1. WHfO5 (I4mm): PET-MAD-S 1.6 (machine-learned potential) cell volume per atom 19.1 A^3/atom
2. Ta2CaO6 (P42/mnm), biaxial ε_∥ = +1.6%, (100) plane: CHGNet 0.3.0 (machine-learned potential) cell volume per atom 13.0 A^3/atom [observed: unstrained Ta2CaO6 (Pnma): volume 12.41 Å³/atom (diffraction)]
3. MnP-type NiSi, at 10 gigapascals: GGA-PBEsol cell volume per atom 11.2 A^3/atom [observed: NiSi (Pnma) at ambient pressure: volume 12.10 Å³/atom (diffraction)]
4. Sn2AlPtLa2 (Imm2), biaxial ε_∥ = +2.4%, (001) plane: rev-vdW-DF2 cell volume per atom 27.9 A^3/atom
5. NiZrGe2Si2 (C2): GGA-PBEsol cell volume per atom 15.4 A^3/atom
6. AlGaAsSb (R3m): DFT-LDA cell volume per atom 25.1 A^3/atom
7. RuGe (Pm-3m): r2SCAN meta-GGA cell volume per atom 13.6 A^3/atom
8. C15 NbCo2 (Fd-3m), +1.5% biaxial strain in the (001) plane: GGA-PBE cell volume per atom 12.8 A^3/atom [observed: unstrained NbCo2 (Fd-3m): volume 12.95 Å³/atom (diffraction)]